silicon(IV) oxide (SiO₂) (Cc) / LDA (remark: doubtful: it includes the strain energy of another functional's geometry) / enthalpy of formation: -3.03 eV atom⁻¹ [expt.: formation enthalpy -907.4 kJ/mol (298.15 K, assessed thermochemical data)]
Cu₃VS₂Te₂ (Cmm2) / LDA / reciprocal of the direction-averaged inverse hole effective mass: 0.449 mₑ
YVN2 (P63/mmc) / PBEsol / enthalpy of formation: -1.37 eV atom⁻¹
MgZrPtAg (F-43m) / EAM (force field) (remark: without LO-TO splitting) / top zone-centre optical mode: 299 cm^-1
TiV₅Sn₂ (P4̄m2) / PET-OMat-S (machine-learned potential) / lowest zone-center optical phonon frequency (negative if imaginary): 76.83 cm^-1
NbMoSi (Fmmm) / r²SCAN+SOC / average DOS within approximately ±0.2 eV of the Fermi level: 0.796 states/eV per atom
calcium disilicide (CaSi₂) (P6/mmm), using the BaSi₂ cell parameters / SevenNet-0 (machine-learned potential) (remark: without LO-TO splitting) / top zone-centre optical mode: 308 cm^-1 [expt.: unstrained CaSi2 (layered Zintl phase, R-3m): highest zone-centre phonon 415 cm⁻¹ (powder, Raman spectroscopy)]
CaCu₄As₂ (R3̄m), [0001], [11̄00] shear strain component = +2.25% / r2SCAN / lowest zone-center optical phonon frequency (negative if imaginary): 65.21 cm^-1
strontium titanium trioxide (SrTiO₃) (R3c) / r2SCAN (remark: without LO-TO splitting) / top zone-centre optical mode: 838 cm^-1 [expt.: SrTiO3 (cubic perovskite, Pm-3m): highest zone-centre phonon 544 cm⁻¹ (single crystal, 300 K, infrared ellipsometry)]
Fe₂MnCo₅Al₄ (I4/mmm) / PBEsol / bulk modulus B0: 187 GPa
VRh₂Ga (P4/mmm) / SOGGA / cell volume per atom: 13.2 Å³/atom
Hf₃S₅Te (P31m) / HSE06 / theoretical E_gap: 1.51 eV
Zr₃NbC₄ (Cmmm) / BLYP / average DOS within approximately ±0.2 eV of the Fermi level: 0.253 states/eV per atom
La₅YO₉ (P31m) / OFR2 / effective mass of electrons: 1.22 mₑ
MgPb₂I₆ (C2/m), -3% uniaxial strain parallel to [010] / HSE06+D3(BJ) (remark: without LO-TO splitting) / top zone-centre optical mode: 225 cm^-1
AISe (AgInSe₂) (P3m1) / TASK / average DOS within approximately ±0.2 eV of the Fermi level: 0.120 states/eV per atom
BeZnGe₂As₄ (I4̄), [100], [001] shear strain component = +2.25% / PET-MAD-S 1.6+D3(BJ) (machine-learned potential) / E_strain: 1.972 meV/atom / shear stress τ: 1.329 GPa
NaCuSe (P6̄m2) / SevenNet-l3i5 (machine-learned potential) / cell volume per atom: 21.0 Å³/atom [expt.: NaCuSe (P4/nmm): volume 19.11 Å³/atom (diffraction)]
Ta₂Nb₃VN₆ (P6̄m2) / PBEsol / lowest zone-center optical phonon frequency (negative if imaginary): 68.13 cm^-1 / e-ph resistivity at 300 K (I ∥ ab): 24.06 micro-ohm cm / ρc (phonon-limited, 300 K): 23.88 micro-ohm cm / electron-phonon coupling constant λ: 0.227 / electron mean free path (EMFP) at 300 K: 9.613 nm
Sc2Al2GeO8 (C2/m) / LDA (remark: doubtful: it includes the strain energy of another functional's geometry) / alloy formation enthalpy from the C2/m parent compounds Al₄GeO₈ and Sc₄GeO₈: 42.56 meV/atom
ZnIn2Se4 (P-42m) / LDA / cell volume per atom: 25.6 Å³/atom [expt.: ZnIn2Se4 (I-4): volume 26.60 Å³/atom (diffraction)]
BaMg₂P₂O₈ (R3̄) / LDA / effective mass of electrons: 0.44 mₑ
AlBNP (Pmm2) / r2SCAN / cell volume per atom: 11.2 Å³/atom
NiCu₄Al₅ (P4/mmm) / PBEsol (remark: without LO-TO splitting) / top zone-centre optical mode: 370 cm^-1
Ti₂MoNi (P4/mmm) / EAM (force field) / bulk modulus B0: 139 GPa
KCuF₂ (R3̄m) / mBJ (remark: doubtful) / reciprocal of the direction-averaged inverse hole effective mass: 5.643 mₑ
InBr (Fm-3m) / AFQMC / bulk modulus B0: 16 GPa
ZnRh₂In (Fm3̄m), using the LiRh₂In cell parameters / r2SCAN (remark: doubtful) / average Fermi velocity: 7.116 10⁵ m/s
Hf₂Mn (I4/mmm) / mBEEF / enthalpy of formation: -0.03 eV atom⁻¹
LuZnPO (R3̄m), under uniaxial strain of -2.4% in the [11̄00] direction, other dimensions fixed / r²SCAN0 / theoretical minimum direct band gap: 2.513 eV
Ca₃Al₂GaSi₂NbO₁₄ (C2) / MGGAC (remark: doubtful) / effective mass of electrons: 2.62 mₑ
Ba₃B₂Ti₃O₁₂ (P6̄2m), (0001)-plane biaxial strain: +1.6%, cell clamped out of plane / HSE06 / theoretical E_gap: 3.70 eV